tin carbide SnC7 (R3) | PET-MAD-S 1.6 (machine-learned potential) | volume 7.9 Å³ per atom
ordered Pt2Ge0.5Si0.5 (C2/m) | DFT-r2SCAN | density of states within about 0.2 eV of the Fermi level 0.240 states/eV per atom
lithium tantalum niobium oxide Li2TaNbO6 (R-3) | DFT-r2SCAN | mean electron mass 0.65 electron masses
ordered InSb0.5As0.5 (P-4m2), ε_biax = +1% in the (001) plane | DFT-PBE | energy relative to the unstrained cell 1.074 meV/atom | mean in-plane stress, positive in tension 0.513 GPa
CoMn intermetallic (R-3m) | revPBE (remark: doubtful) | volume 10.8 Å³ per atom
SrAuAs (P63/mmc), -3% biaxial strain in the (10-10) plane | DFT-PBE | lattice constant c 8.348 Å | density 8.161 g/cm³ | mean distance to the nearest neighbour 2.825 Å | shortest distance from Sr to its first shell of neighbours 3.295 Å | longest distance from Sr to its first shell of neighbours 3.408 Å | strain normal to the (10-10) plane 1.905 %
Al2Cu intermetallic (Fm-3m), under 20 GPa pressure | PW91 | calculated band gap 0.00 eV [measured: Al2Cu (Al2Cu type, I4/mcm) at ambient pressure: band gap = 0 eV (a metal, no gap)]
ordered Si0.5Ge0.5 (P63mc), initial space group P63mc | GFN1-xTB (tight binding) | shear modulus (Hill average) 36.65 GPa | Young's modulus (Hill average) 94.88 GPa | elastic constant C11 132.4 GPa | elastic constant C12 56.53 GPa | elastic constant C13 41.16 GPa | elastic constant C33 149.2 GPa
lead tin oxide PbSnO3 (R32) | GW (G₀W₀@PBEsol) | calculated smallest direct gap 2.254 eV [measured: PbSnO3 (Fd-3m): band gap = 2.8 eV (powder, UV-vis diffuse reflectance)]
face-centered cubic Pt | SCAN | density of states within about 0.2 eV of the Fermi level 1.603 states/eV per atom | mean Fermi velocity 4.759 10⁵ m/s | shear modulus (Hill average) 32.78 GPa | Young's modulus (Hill average) 94.81 GPa | elastic constant C11 345.4 GPa | elastic constant C12 269.6 GPa [measured: shear modulus = 63 GPa, Young's modulus = 169 GPa (resonance), C11 = 346.7 GPa (cubic, single crystal), C12 = 250.7 GPa (single crystal, 300 K)]
lanthanum palladium silicide LaPd2Si2 (I4/mmm), ε_biax = -0.75% in the (001) plane | DFT-PBE | lattice constant a 4.272 Å | lattice constant c 10.05 Å | density 7.388 g/cm³ | mean distance to the nearest neighbour 2.617 Å | shortest distance from Si to its first shell of neighbours 2.413 Å | longest distance from Si to its first shell of neighbours 2.503 Å [measured: unstrained LaPd2Si2 (ThCr2Si2-type tetragonal, I4/mmm): a = 4.284, c = 9.862 Å (powder X-ray diffraction)]
AuCuSn2 intermetallic (Imm2), +2% biaxial strain parallel to (010), zero out-of-plane strain | rev-vdW-DF2 | density of states within about 0.4 eV of the Fermi level 0.360 states/eV per atom
AgMn2InTe4 (I-42m) | DFT-PBE | largest spin moment on one atom 3.991 μB
zinc zirconium oxide ZnZrO3 (R3c) | DFT-PBE | mean electron mass 0.48 electron masses
manganese gallium aluminum selenide MnGaAlSe4, 2D form | DFT-PBEsol | calculated band gap 0.00 eV
ordered Sn0.5Ge0.5O (P4/nmm) | rev-vdW-DF2 (remark: without LO-TO splitting) | top optical phonon 523 cm⁻¹
WMoS2Se2 (Pm), ε_biax = -1% in the (001) plane | PBE+D3(BJ) | volume 18.3 Å³ per atom
yttrium nickel boride Y3Ni7B2 (P63/mmc) | DFT-PBE | volume 13.3 Å³ per atom
CaMnAsBr (Pmm2) | DFT-r2SCAN (remark: not the ground state) | density of states within about 0.2 eV of the Fermi level 0.064 states/eV per atom | spin polarisation near the Fermi level 19.78 % | largest spin moment on one atom 4.448 μB
PbSnHf2O6 (P4/mmm), at 3 GPa | DFT-PBE | calculated band gap 2.05 eV
InGaSeTe (Ima2), -2.4% biaxial strain in the (001) plane | PET-OMat-S (machine-learned potential) | volume 29.0 Å³ per atom
Mn3Fe3Pb2 intermetallic (P-6m2) | DFT-PBEsol | volume 14.1 Å³ per atom
titanium cobalt nickel silicide TiCoNiSi6 (P3m1) | DFT (LDA) (remark: doubtful: the average over energy may be far from the value at the Fermi level itself, and can even change the other way) | density of states within about 0.2 eV of the Fermi level 0.257 states/eV per atom
ordered Zn0.8Hg0.2S (I-4m2) | DFT (LDA) (remark: doubtful: it includes the strain energy of another functional's geometry) | energy of formation -0.72 eV per atom